{"compound": "CdZrS3", "space_group": "R-3c", "method": "SCAN", "volume [Å3/atom]": 22.5}
{"compound": "A-type scandium oxide", "system": "(10-11)-oriented surface, 10.3-Å-thick slab", "method": "r²SCAN", "surface energy σ [J/m²]": 2.06}
{"compound": "ilmenite-type lithium niobate", "system": "(0001)-oriented surface, 9.4-Å-thick slab", "method": "GGA-PBE", "remark": "doubtful: it includes the strain energy of another functional's geometry", "surface energy σ [J/m²]": 0.32}
{"compound": "beta-germanium nitride", "space_group": "P6_3/m", "system": "(0001)-oriented surface, 7.8-Å-thick slab", "method": "PBE+D3(BJ)", "ionization potential [eV]": 6.01}
{"compound": "wurtzite InAs", "space_group": "P63mc", "system": "(11-20) surface, 4.3 Å film", "method": "GGA-PBE", "remark": "doubtful: it includes the strain energy of another functional's geometry", "surface energy σ [J/m²]": 0.36, "experiment": "InAs (F-43m): surface energy = 0.43 J/m² (single crystal, (110) face, indentation)"}
{"compound": "boron nitride", "space_group": "F-43m", "method": "r²SCAN+D3(BJ)", "calculated band gap [eV]": 4.99, "experiment": "band gap = 6.0 eV (cubic (zincblende), indirect)"}
{"compound": "Bi3SbS6", "space_group": "Cm", "method": "r²SCAN+D3(BJ)", "ρ [g/cm3]": 6.059, "mean nearest-neighbor separation [Å]": 2.575, "cell length a [Å]": 14.47, "b-axis length [Å]": 3.877, "lattice constant c [Å]": 9.229, "lattice parameter β (conventional cell) [deg]": 94.88}
{"compound": "NbSSe", "space_group": "P63mc", "system": "sheet, 4 layers", "method": "GGA-PBE", "density of states within about 0.2 eV of the Fermi energy [states/eV per atom]": 0.870}
{"compound": "MgMnZn2Cl8", "system": "freestanding sheet", "method": "HSE", "net magnetization [Bohr magnetons per atom]": 0.42}
{"compound": "SiGe", "space_group": "R-3m", "system": "As substituting for Ge, 1 in 14", "method": "revPBE", "remark": "doubtful: it includes the strain energy of another functional's geometry", "substitutional energy [eV]": 0.53}
{"compound": "SrRuO3", "space_group": "Pnma", "system": "(001) surface, 5.6 Å film", "method": "GGA-PBE", "density of states within about 0.2 eV of the Fermi energy [states/eV per atom]": 0.462, "spin polarization near the Fermi level [%]": -50.46}
{"compound": "W2S3Se", "space_group": "P3m1", "system": "neutral Se vacancy, 24-atom cell", "method": "PBE+D3(BJ)", "mean radial shift ⟨Δr⟩ of the defect's first neighbours (negative if inward) [Å]": -0.063, "largest displacement of a host atom [Å]": 0.081}
{"compound": "InI", "space_group": "Cmcm", "method": "r²SCAN", "volume [Å3/atom]": 37.9, "experiment": "volume = 37.20 Å³/atom (diffraction)"}
{"compound": "CsYO2", "space_group": "P6_3/mmc", "system": "neutral v_O, simulation box of 32 atoms", "method": "GGA-PBEsol", "mean radial shift ⟨Δr⟩ of the defect's first neighbours (negative if inward) [Å]": 0.077, "largest displacement of a host atom [Å]": 0.079}
{"compound": "In2SbBi", "space_group": "P4mm", "system": "Sn substituting for Bi, 1 in 8", "method": "PBE+D3(BJ)", "remark": "doubtful", "density of states within about 0.4 eV of the Fermi energy [states/eV per atom]": 0.346}
{"compound": "YPtCu4", "space_group": "F-43m", "system": "neutral Cu_Y, simulation box of 24 atoms", "method": "DFT-LDA", "mean radial shift ⟨Δr⟩ of the defect's first neighbours (negative if inward) [Å]": -0.066, "largest displacement of a host atom [Å]": 0.081}